When Cd4Hg2S3TeSe2 (space group Cm) (-3.6% biaxial strain in the (001) plane) is calculated with SG4, the volume is 26.5 Å³ per atom. When Sn2Ge2Se3Te (space group No. 6) is calculated with HSE06, the computed band gap is 0.79 eV. We ran AM05 on Pb5SnS5Se (space group No. 156) (under biaxial strain of +3.6% in the (0001) plane) and found that its volume is 26.7 Å³ per atom. We ran DSH+SOC on Tl2PdCl3Br (space group Amm2) (-0.8% uniaxial strain along [001]) and found that its computed smallest direct gap is 3.881 eV. We ran PBEsol on SrPt2Zn3 (space group P6/mmm) (+3.38% shear strain between [11-20] and [1-100]) and found that its lowest optical phonon at the zone centre (negative if imaginary) is 82.42 cm⁻¹. When Mn2CdHgS3Se (space group No. 6) (constrained to the Zn2CdHgS3Se lattice) is calculated with r2SCAN, the lowest optical phonon at the zone centre (negative if imaginary) is 14.24 cm⁻¹. We ran PBEsol on RuIr5 (space group No. 65) (under biaxial strain of +1% in the (001) plane) and found that its lowest optical phonon at the zone centre (negative if imaginary) is 118.8 cm⁻¹. When NbW3Ni2Al6 (space group No. 160) is calculated with PBEsol, the bulk modulus is 197 GPa. We ran HSE06 on TiPtO4 (space group No. 109) and found that its computed smallest direct gap is 2.374 eV. When TaNb3V4Al4 (space group No. 25) (+1% biaxial (001) strain at constant perpendicular cell length) is calculated with PBEsol, the density of states within about 0.4 eV of the Fermi level is 0.894 states/eV per atom, the energy relative to the unstrained cell is 3.776 meV/atom and the mean in-plane stress, positive in tension is 3.811 GPa. We ran r2SCAN on HgSn4SeTe4 (space group I4mm) and found that its density of states within about 0.2 eV of the Fermi level is 0.269 states/eV per atom. When Heusler MnCo2Sn (under biaxial strain of -1.5% in the (001) plane) is calculated with HSE06, the magnetic moment is 1.87 μB per atom. When unstrained MnCo2Sn (Fm-3m) is measured, the saturation moment per atom is 1.27 μB (saturation magnetisation).